Compound; Space group; System; Method; Result; measured
Sc-Zr-Ga compound ScZr₂Ga₂; P4/mbm; (100) face; r²SCAN; surface energy per unit area 1.7 J/m2; -
dilithium metasilicate; Cmc2₁; -; HSE06; formation energy from the elements -2.6 eV atom⁻¹; formation enthalpy -1648.1 kJ/mol, or -2.8469 eV/atom (298 K)
spinel LiTi2O4; Fd-3m; -; r²SCAN; "1/α at 30.4 nm (TDDFT) 11.6 nm; 1/α at 58.4 nm (TDDFT) 9.6 nm; TD-DFT reflectivity R at λ = 30.4 nm 1.11 %; TD-DFT reflectivity R at λ = 58.4 nm 5.4 %"; -
α-vanadia; -; -; HSEsol; "computed smallest valence-to-conduction band separation at the same k-point 3.92 eV; crystal density 3.41 g/cc; energy above the convex hull of competing phases -32 meV atom⁻¹"; smallest direct gap 2.3 eV (powder, diffuse reflectance), density 3.35 g/cm³ (orthorhombic)